Simulation summary

Task: estimate the WC result for K₄CdAs₂ (space group #166).
Answer: hole effective mass (harmonic mean over directions) 1.788 m0

Q: What does r²SCAN give for Zr3Sc3Ru2Au4 (space group I4/mmm)?
A: The cell volume per atom is 18.7 Å³/atom.

Task: estimate the HSE12s result for Si₅C₂Ge₃ (space group #160) (P = 2 GPa).
Answer: cell volume per atom 16.2 Å³/atom

Q: What does HSE give for CuSnBiTe (space group #160)?
A: The cell volume per atom is 31.7 Å³/atom.

Q: What does HISS+SOC give for alpha-GeTe (space group #160)?
A: The lowest optical-branch frequency at the BZ center (negative for an imaginary mode) is 121.8 cm-1.

Task: estimate the r²SCAN result for Mg₂Zn₄S₂Te₃Se (space group #5).
Answer: mean clamped-ion dielectric constant 6.056 and directionally averaged long-wavelength refractive index 2.461

Q: What does HSE give for SrCaAuSb (space group #216) (-0.75% strain applied along the [100] axis)?
A: The calculated Eg is 0.66 eV.

Task: estimate the Stillinger-Weber (force field) result for Cd₈S₃SeTe₄ (space group #156).
Answer: bulk modulus K 48 GPa

Task: estimate the GGA-PBEsol result for NbWSi (space group #62).
Answer: bulk modulus K 240 GPa

Task: estimate the GGA-PBEsol result for MgRhNiIn (space group #216).
Answer: formation enthalpy -0.35 eV/atom

Task: estimate the GGA-PBEsol result for PdPt5Cu2 (space group I4/mmm).
Answer: cell volume per atom 14.1 Å³/atom

Q: What does r2SCAN+D3(BJ) give for YSc₂AlInN₅ (space group #8)?
A: The mean clamped-ion dielectric constant is 7.886 and the directionally averaged long-wavelength refractive index is 2.808.

Task: estimate the EAM (force field) result for AgCuAl₆ (space group #225).
Answer: polycrystalline longitudinal sound velocity 5.981 km s⁻¹, polycrystalline transverse sound velocity 2.893 km s⁻¹ and Debye temperature ΘD from the average sound velocity 383.2 K

Task: estimate the BEEF-vdW result for TlAlF₄ (space group #123).
Answer: formation enthalpy -3.12 eV/atom

Task: estimate the GGA-PBEsol result for CuAgZnSnS₄ (space group #82).
Answer: cell volume per atom 20.8 Å³/atom

Q: What does GGA-PBEsol give for SrH₂CaO₂BrCl (space group #8) (remark: without LO-TO splitting)?
A: The highest optical phonon frequency at Γ is 3676 cm-1.

Q: What does SCAN+rVV10 give for AgLaTe2 (space group R-3m)?
A: The formation enthalpy is -1.02 eV/atom.

Task: estimate the GGA-PBEsol result for NiAs-type BaO.
Answer: bulk modulus K 76 GPa
Experimentally, BaO (Fm-3m) has a bulk modulus of 68.5 GPa.

Task: estimate the GGA-PBEsol result for Sr₂HgO₃ (space group #166).
Answer: ε(0) 10.8

Task: estimate the TASK result for Ca2In2I5Cl (space group Amm2).
Answer: calculated Eg 4.34 eV

Q: What does GGA-PBEsol give for CdHgZn₂S₄ (space group #156)?
A: The effective mass of electrons is 0.10 m0.

Task: estimate the r²SCAN result for Co₂Cd₂Ge (space group #164).
Answer: cell volume per atom 15.8 Å³/atom

Task: estimate the GGA-PBEsol result for ScInNb2S8 (space group P2).
Answer: cell volume per atom 20.6 Å³/atom

Q: What does M06-SX give for BiSb₃P₄Te₄ (space group #1)?
A: The calculated minimum direct band gap is 1.188 eV.

Q: What does HISS give for BaNb₂O₆ (space group #55)?
A: The calculated Eg is 4.88 eV.
When BaNb2O6 (C2221) is measured, the band gap is 3.77 eV (powder, diffuse reflectance).

Q: What does HSE06+D3(BJ) give for NbS2 (space group R-3m) (-1% biaxial strain in the (0001) plane)?
A: The lowest optical-branch frequency at the BZ center (negative for an imaginary mode) is 242.5 cm-1.

Task: estimate the SevenNet-l3i5 (machine-learned potential) result for Mg₂ZnCdPt₂O₈ (space group #44).
Answer: cell volume per atom 12.1 Å³/atom

Q: What does GW (G₀W₀@HSE06) give for In₃AlP₂Sb₂ (space group #25) (keeping the In₃AlAs₂Sb₂ lattice)?
A: The calculated Eg is 0.58 eV.

Task: estimate the optB88-vdW result for SnPtS4 (space group P-3m1).
Answer: calculated Eg 0.77 eV

Q: What does WC give for AgAuIn₂ (space group #164)?
A: The density of electronic states g(E) within roughly 0.2 eV on either side of the Fermi level is 0.421 states/eV per atom and the mean Fermi velocity ⟨vF⟩ is 10.10 10⁵ m/s.

Q: What does rSCAN give for Ti₄InSiC₂ (space group #187)?
A: The density of electronic states g(E) within roughly 0.2 eV on either side of the Fermi level is 0.393 states/eV per atom.

Q: What does GGA-PBEsol give for HgBe₄S₅ (space group #119) (-1% strain applied along the [110] axis) (remark: without LO-TO splitting)?
A: The highest optical phonon frequency at Γ is 638 cm-1.